## BiNa2S2ScSe2 (No. 10)
r²SCAN results
hole conductivity effective mass (directional harmonic mean): 0.443 m_e

## copper germanium sulfide (Cu2GeS3) (No. 8), Cm-type ordering
PET-OMat-S (machine-learned potential) results
ΔE_f: -0.26 eV atom⁻¹
observed: Cu2GeS3 (Cc): formation enthalpy -213.7 kJ/mol (298 K, EMF)

## Co3CuIn4 (No. 156)
MS-B86bl results
DOS within ~0.2 eV of E_F: 0.463 states/eV per atom
degree of spin polarisation around E_F: -29.75 %
largest local spin magnetic moment μ_spin: 1.957 μB

## L21 AlCo2Ta, (110) biaxial strain, ε = +1%
PBEsol results
ρ_calc: 10.47 g cm⁻³
mean nearest-neighbour (NN) spacing: 2.544 angstrom
min. Co–1NN distance: 2.543 angstrom
maximum first-shell bond length around cobalt: 2.577 angstrom
lattice strain Δd/d_0 of the (110) planes: -0.738 %

## strontium molybdate (SrMoO4) (No. 15), at the lattice parameters of HgMoO4
HSE06 results
calculated energy gap: 4.42 eV

## Al4As3In2N3 (No. 156), shear strain of +3% between the [0001] and [1-100] directions
HSE06 results
calculated energy gap: 0.00 eV

## hafnium silicate (HfSiO4) (No. 65), (010) biaxial strain, ε = -2.4%
HSE06 results
cell volume per atom: 9.6 Å3/atom
observed: unstrained HfSiO4 (I41/amd): volume 10.73 Å³/atom (diffraction)

## AlCu2Pd (No. 123)
LDA results
ΔE_f: -0.42 eV atom⁻¹